{"compound": "BaSr2MgGe2O8", "space_group": "P-3m1", "system": "on the lattice of BaSr2MgSi2O8", "method": "SevenNet-0+D3(BJ) (machine-learned potential)", "lowest optical phonon at the zone centre (negative if imaginary) [cm⁻¹]": -94.08}
{"compound": "Y2Ni2BiSb", "space_group": "R3m", "method": "GGA-PBEsol", "formation energy [eV per atom]": -0.8}
{"compound": "cubic CoF₆Zr", "method": "HSE03", "calculated band gap [eV]": 0.0}
{"compound": "zinc-blende AsGa", "space_group": "F4̄3m, #216", "system": "(001) biaxial strain, ε = +1.5%", "method": "GFN1-xTB (tight binding)", "energy relative to the unstrained cell [meV/atom]": 2.654, "mean in-plane stress, positive in tension [GPa]": 1.163}
{"compound": "rhombohedral PdPt", "space_group": "R3̄m, #166", "method": "DFT-LDA", "density of states within about 0.2 eV of the Fermi level [states/eV per atom]": 1.786, "mean Fermi velocity [10⁵ m/s]": 3.595}
{"compound": "cubic Ba₂LaS₆Sb", "space_group": "Fm3̄m, #225", "method": "PET-OMAD-S (machine-learned potential)", "elastic constant C11 [GPa]": 116.1, "elastic constant C12 [GPa]": 27.56, "elastic constant C44 [GPa]": -77.55}
{"compound": "orthorhombic ordered Hf₀.₅Zr₀.₅O₂", "space_group": "Pmmn, #59", "system": "(001) biaxial strain, ε = -1%", "method": "GGA-PBEsol", "lattice constant a [Å]": 3.533, "lattice constant b [Å]": 3.534, "lattice constant c [Å]": 10.36, "density [g/cm³]": 8.573, "mean distance to the nearest neighbour [Å]": 2.057, "shortest distance from Hf to its first shell of neighbours [Å]": 2.051}
{"compound": "LaLuTe₆", "system": "two-dimensional structure, in-plane strain: +0.75%, biaxial", "method": "GGA-PBE", "mean distance to the nearest neighbour [Å]": 3.156, "height between the outermost atoms [Å]": 9.275, "shortest distance from Te to its first shell of neighbours [Å]": 3.106, "longest distance from Te to its first shell of neighbours [Å]": 3.414}
{"compound": "Li3Zn", "space_group": "Fm-3m", "method": "PBE+D4", "density of states within about 0.2 eV of the Fermi level [states/eV per atom]": 0.455, "mean Fermi velocity [10⁵ m/s]": 7.530, "shear modulus (Hill average) [GPa]": 9.66, "Young's modulus (Hill average) [GPa]": 25.54, "elastic constant C11 [GPa]": 27.39, "elastic constant C12 [GPa]": 22.25}
{"compound": "NaGaF4", "space_group": "R-3m", "method": "HSE06@PBE", "calculated smallest direct gap [eV]": 7.214}
{"compound": "rhombohedral CoF₃", "space_group": "R3̄c, #167", "system": "shear strain of +3.6% between the [112̄0] and [0001] directions", "method": "GGA-PBEsol", "magnetic moment [μB per atom]": 0.5}
{"compound": "wurtzite AlSb", "system": "shear strain of +2.25% between the [112̄0] and [0001] directions", "method": "GW (G0W0 from PBE)", "calculated smallest direct gap [eV]": 1.633, "expt.": "unstrained AlSb (F-43m): smallest direct gap 2.3 eV"}